Simulation summary

Ag2CdSiSeTe3 (P1) (P1 order with 42% unlike pairs) was studied in DFT (r2SCAN), where its directional harmonic mean hole mass ⟨1/m$_h$*⟩⁻¹ equals 0.275 m_0 and its energy relative to the Cm ordering with 50% unlike pairs equals 2.529 meV atom⁻¹.
Within DFT (r2SCAN), Cs$_2$InCrCl$_6$ (Fm$\bar{3}$m, cubic) (at the lattice parameters of Cs$_2$InCrBr$_6$) is found to have a maximum atom-resolved spin moment of 2.889 μB.
Within hybrid DFT (HSE06), HfPtGe (Pnma) (+0.5% biaxial strain in the (010) plane) is found to have a computed energy band gap of 0.00 eV.
HfTiAu$_8$Zn$_6$ (Cmmm, orthorhombic) (uniaxial strain ε = +1.2% along [100]) was studied in DFT (r2SCAN), where its density of electronic states g(E) within roughly 0.4 eV on either side of the Fermi level equals 0.420 states/eV per atom, its strain energy equals 0.437 meV atom⁻¹ and its applied uniaxial stress (σ > 0 for tension) equals 0.713 GPa.
Within DFT (PBEsol), trimanganese silicide (Mn$_3$Si) (P6$_3$/mmc, hexagonal) (↑↑↓) is found to have a lattice parameter along the a axis of 4.989 Å, a lattice parameter c of 4.091 Å, a mass density of 7.310 g/cm3 and a mean nearest-neighbour distance of 2.417 Å. As measured, Mn3Si (low temperature form, Fm-3m) has a density of 6.71 g/cm³ (pycnometry).
Within r2SCAN+D3(BJ), TaMo$_3$Se$_8$ (P$\bar{6}$m2, hexagonal) (biaxially strained by -0.8% in the (0001) plane) is found to have a volume of 20.6 Å³/atom.
Within DFT (r2SCAN), potassium metatantalate (KTaO$_3$) (Cmmm, orthorhombic) is found to have a volume of 13.4 Å³/atom. In experiments on KTaO3 (Pm-3m), the volume is 12.69 Å³/atom (298 K, diffraction).
Within r2SCANh, tetragonal scheelite bismuth vanadium tetraoxide (uniaxial strain ε = -3% along [001]) is found to have a computed energy band gap of 3.18 eV.
ZrPt$_2$Se$_3$Te$_3$ (P31m, trigonal) was studied in HSE06+D3(BJ), where its computed energy band gap equals 0.84 eV.
Within hybrid DFT (HSE06), Pb3As2O8 (C2/m) is found to have a computed energy band gap of 4.47 eV.
Within GFN1-xTB (tight binding), Al$_6$NP$_4$As (P3m1, trigonal) is found to have a volume of 20.0 Å³/atom.
Within DFT (r2SCAN), FrKLuAgCl$_6$ (F$\bar{4}$3m, cubic) is found to have a volume of 29.7 Å³/atom.
Hf$_4$Si$_2$CP (P$\bar{3}$m1, trigonal) was studied in DFT (PBEsol), where its stiffness matrix element C33 equals 243.6 GPa, its stiffness matrix element C44 equals 131.7 GPa, its polycrystalline Poisson's ratio ν (Hill average) equals 0.302, its speed of sound (longitudinal, polycrystalline) equals 4.958 km/s, its speed of sound (shear waves, polycrystal) equals 2.641 km/s and its Θ$_D$ (elastic) equals 345.2 K.
Cs$_2$TlRhCl$_6$ (Fm$\bar{3}$m, cubic) was studied in vdW-DF2, where its ΔE$_f$ equals -1.81 eV atom⁻¹.
Mn$_2$In$_3$ (P4/m, tetragonal) (at the lattice parameters of Ti$_2$In$_3$) was studied in MACE-MPA-0 (machine-learned potential), where its bulk modulus B$_0$ equals 53 GPa.
Within SevenNet-0 (machine-learned potential), BaRhCoSnSi (Imm2, orthorhombic) is found to have a Voigt–Reuss–Hill shear modulus of 17.44 GPa, a Young's modulus E in the Hill approximation of 47.54 GPa, a polycrystalline Poisson's ratio ν (Hill average) of 0.363, a speed of sound (longitudinal, polycrystalline) of 3.473 km/s, a speed of sound (shear waves, polycrystal) of 1.612 km/s and a Θ$_D$ (elastic) of 192.7 K.
Within hybrid DFT (HSE06), BaSrMg$_2$In$_6$ (C222, orthorhombic) is found to have a volume of 28.9 Å³/atom.
MgZr2Mo (P4/mmm) (+0.75% uniaxial strain along [001]) was studied in DFT (r2SCAN), where its average Poisson strain equals -0.182 %.
Within DFT (r2SCAN), TiMo$_3$W$_2$PtIr (Pm, monoclinic) is found to have a density of electronic states g(E) within roughly 0.2 eV on either side of the Fermi level of 0.912 states/eV per atom.
ordered Si$_{0.5}$Ge$_{0.3}$Sn$_{0.2}$ (Cm, monoclinic) was studied in SevenNet-0 (machine-learned potential), where its Θ$_D$ (elastic) equals 262.0 K.
CF-type calcium monoaluminate (at 16 GPa) was studied in rigid-ion Morse (force field), where its volume equals 8.8 Å³/atom. When CaAl2O4 (P21/c) at ambient pressure is measured, the volume is 12.76 Å³/atom (diffraction).
Within DFT (PBEsol), PdPtCu$_2$O$_4$ (P2/m, monoclinic) (uniaxial strain ε = -3% along [001]) (remark: doubtful) is found to have a strain energy of 9.494 meV atom⁻¹.
Ga2Si2O7 (C2/m) was studied in SevenNet-l3i5 (machine-learned potential), where its minimum optical phonon frequency ω$_{min}$ at the Γ point (imaginary modes negative) equals 84.14 cm-1.
Within DFT (r2SCAN), CdRhCl$_6$ (R$\bar{3}$, rhombohedral) is found to have a mass density of 3.942 g/cm3, a mean nearest-neighbour distance of 2.367 Å, a lattice parameter along the a axis of 6.129 Å, a lattice parameter c of 16.62 Å and a mean distance between the Cl site and its first-shell neighbors of 2.326 Å.
Within DFT (r2SCAN), lanthanum monogermanide (LaGe) (Cmcm, orthorhombic) is found to have a bulk modulus B$_0$ of 67 GPa.
Mg$_2$LaNi$_9$ (R$\bar{3}$m, rhombohedral) was studied in LAK, where its density of electronic states g(E) within roughly 0.4 eV on either side of the Fermi level equals 0.791 states/eV per atom.
PtNi$_7$ (P$\bar{6}$m2, hexagonal) (at the lattice parameters of CoNi$_7$) was studied in hybrid DFT (HSE06), where its density of electronic states g(E) within roughly 0.2 eV on either side of the Fermi level equals 0.428 states/eV per atom, its spin polarization near the Fermi level equals -50.87 % and its maximum atom-resolved spin moment equals 0.884 μB.
SnS (Amm2) was studied in DFT (LDA), where its density of electronic states g(E) within roughly 0.2 eV on either side of the Fermi level equals 0.053 states/eV per atom.
Within rVV10, C$_{18}$H$_{16}$S$_2$ (P2$_1$/c, monoclinic) (at 1.5 GPa) is found to have a volume of 9.0 Å³/atom. As measured, C18H16S2 (P21/c) at ambient pressure has a volume of 10.58 Å³/atom (300 K, diffraction).
TiAg (Pm$\bar{3}$m, cubic) was studied in PET-OMat-S (machine-learned potential), where its ΔE$_f$ equals 0.13 eV atom⁻¹. When TiAg (P4/nmm) is measured, the formation enthalpy is -3.199 kJ/mol (powder, direct synthesis calorimetry).
In$_4$Ga$_2$Se$_5$S (P3m1, trigonal) was studied in PET-OMat-S+D3(BJ) (machine-learned potential), where its volume equals 27.2 Å³/atom.
Within hybrid DFT (HSE06), Fe$_4$Co$_6$Pd$_5$Pt (P$\bar{1}$, triclinic) is found to have a computed energy band gap of 0.00 eV.